Simulation summary

formula; symmetry; system; functional; V/N [Å3/atom]; expt.
PdPtSn2; Pmn2_1, orthorhombic; -; MACE-MPA-0 (machine-learned potential); 20.1; -
BaPdCuGa; R3m; +3% biaxial strain in the (0001) plane; PET-OMAD-S (machine-learned potential); 23.6; -
Ruddlesden-Popper Ba2SnO4; I4/mmm; -1.6% biaxial strain in the (001) plane; DFT-r2SCAN; 16.1; unstrained Ba2SnO4 (I4/mmm): volume = 16.17 Å³/atom (diffraction)
Mo3W; C2/m, monoclinic; -; DFT-PBEsol; 15.4; -
GeHf3Mg2O10; Cm, monoclinic; -; DFT-PBEsol; 12.6; -
S2Se2TeZn5; Imm2, orthorhombic; -; DFT-PBEsol; 22.1; -
CsInSe; C2/m; -; AM05; 41.4; -
Cs2H5KOZr; I4mm, tetragonal; uniaxially strained by +1% along [100]; DFT-PBEsol; 20.1; -
Mg2La2Sb2N; I4/mmm; -; PET-OMAD-S (machine-learned potential); 23.3; -
Y2LuF3Br6; C2/m; -; r2SCAN+D3(BJ); 28.1; -
GeSnTe2; Cm, monoclinic; -; DFT-r2SCAN; 30.2; -
BaGa2Pt2Sn4Sr; Amm2, orthorhombic; -; DFT-HSE06; 24.7; -
EuIr2Ge2; Fmmm; -; DFT-PBEsol; 17.9; -
Ga4NP2Sb; P3m1, trigonal; uniaxially strained by +1% along [1-100]; MACE-MPA-0 (machine-learned potential); 20.4; -
AlCuTi; P6_3/mmc, hexagonal; -; DFT-r2SCAN; 14.5; -
TiPd3; I4/mmm; -; AM05; 14.5; TiPd3 (Pm-3m): volume = 13.94 Å³/atom (diffraction)
rock salt GaN; -; +3% (110) biaxial strain; DFT (LDA); 9.7; unstrained GaN (P63mc): volume = 11.52 Å³/atom (diffraction)
Cu3O; P-31m; at 12 GPa; vdW-DF-C09; 10.0; -
PdSb2; Pnnm, orthorhombic; uniaxially strained by -1.2% along [010]; optB86b-vdW; 23.9; unstrained PdSb2 (Pa-3): volume = 22.51 Å³/atom (diffraction)
AsMo6Si; Pm-3, cubic; -; HSEsol; 14.3; -
Al4AsO3; I4/mmm, tetragonal; -; DFT-r2SCAN; 13.5; -
SSb2Se3; Cm, monoclinic; -; PET-MAD-S 1.6+D3(BJ) (machine-learned potential); 27.2; -
MgTa2O6; P42/mnm; +3% biaxial strain in the (001) plane; DFT-PBEsol; 11.9; unstrained MgTa2O6 (P42/mnm): volume = 11.38 Å³/atom (diffraction)
Hg3MnSe4; P-42m, tetragonal; -; DFT-r2SCAN; 28.3; -